First-principles data

the RPA on formation and cohesion (on r²SCAN's orbitals) predicts that BaSi [Cmcm, No. 63] has a cohesive energy E_coh from ACFDT-RPA of 3.62 eV/atom and a RPA formation energy of -0.49 eV/atom. Experimentally, BaSi (Cmcm) has a formation enthalpy of -100.2 kJ/mol (powder, Knudsen effusion vapour pressures). r²SCAN gives La₂NiGa [Amm2, No. 38] a shear modulus of elasticity of 10.9 GPa and a modulus of elasticity of 30 GPa. r²SCAN predicts that Ti₄N(2 0 1) surface [Cmmm, No. 65] has an E_surf of 2.09 J/m². the RPA on formation and cohesion (on r²SCAN's orbitals) predicts that In₃Te₂ [R3̄m, No. 166] (remark: from fcc In) has a RPA formation energy of -0.30 eV/atom. r²SCAN gives Ti₃ZnN [Cmcm, No. 63] a ρ of 5.48 g/cm3, an energy above the lowest-energy combination of other phases of -25 meV per atom, a cohesive energy of 5.07 eV/atom and a DOS at E_F of 0.66 per eV per atom. r²SCAN gives FeCo₁₀B₃(1 1 0) surface [Fm3̄m, No. 225] an E_surf of 2.58 J/m². r²SCAN predicts that Ti₃Co₂Ga₃ [P6̄2m, No. 189] has a formation energy of -0.48 eV/atom. r²SCAN+U predicts that InCrO3 [Pnma] has a compression modulus of 213 GPa. PBEsol+DMFT at 600 K with a fixed double counting predicts that orthorhombic TiNiSi [Pnma] has a magnetic-ion share of the DMFT DOS at the gap edge where that share is smaller (0 if gapless or if a wide band sets the gap) of 0.00 %. r²SCAN gives pyrite-type SiN₂ a compression modulus of 351 GPa. As measured, it has a bulk modulus of 354 GPa. HSEsol predicts that Pb₃GeO₅ [P2₁, No. 4] has a formation energy of -1.35 eV/atom. r²SCAN+D4 predicts that P4O6S4 [I-4c2] has a formation energy of -1.35 eV/atom. r²SCAN predicts that CsTb₂CuSe₄ [Cmcm, No. 63] (remark: 4f moments left out) has a total magnetic moment per atom of 0.00 μ_B/atom. r²SCAN gives ThFe₄Co [P6̄m2, No. 187] a formation energy of -0.03 eV/atom. r²SCAN gives CaNiGeN [P4/nmm] a logarithmic average phonon frequency ω_log in r2SCAN of 21.5 meV and a λ_ep⟨(ħω)²⟩ with the r²SCAN functional of 256 meV². r²SCAN+rVV10 predicts that CdZnMnTe₃ [Imm2, No. 44] has a formation energy of -0.52 eV/atom. r²SCAN predicts that CaCdGe [P-62m] has a total magnetic moment per atom of 0.00 μ_B/atom. r²SCAN predicts that rock-salt SnS [Fm-3m] has a formation energy of -0.39 eV/atom. In the lab, SnS (herzenbergite, Pnma) shows a formation enthalpy of -24 kcal/mol. HSE06 predicts that RbInTe [Pnma] has a theoretical bandgap energy of 1.34 eV. r²SCAN gives AgAuZn₂ [Fm3̄m, No. 225] a ρ of 11.65 g/cm3, an energy above the lowest-energy combination of other phases of -4 meV per atom, a cohesive energy of 2.45 eV/atom and a DOS at E_F of 0.23 per eV per atom. HSE06 predicts that BiIrS [P2₁3, No. 198] has a cell volume per atom of 19.4 Å³/atom. HSE06 predicts that YAlTe₃ [Ama2, No. 40] has a theoretical lowest direct bandgap of 1.65 eV. r²SCAN predicts that Sc₄Ag₂O [I4/mmm, No. 139] has a ρ of 5.18 g/cm3, an energy above the lowest-energy combination of other phases of 146 meV per atom, a cohesive energy of 4.51 eV/atom and a DOS at E_F of 0.88 per eV per atom. r²SCAN+rVV10 predicts that CrZrSe₄ [P3m1, No. 156] has a ρ of 5.40 g/cm3, an energy above the lowest-energy combination of other phases of 184 meV per atom, a cohesive energy of 4.39 eV/atom and a DOS at E_F of 0.45 per eV per atom.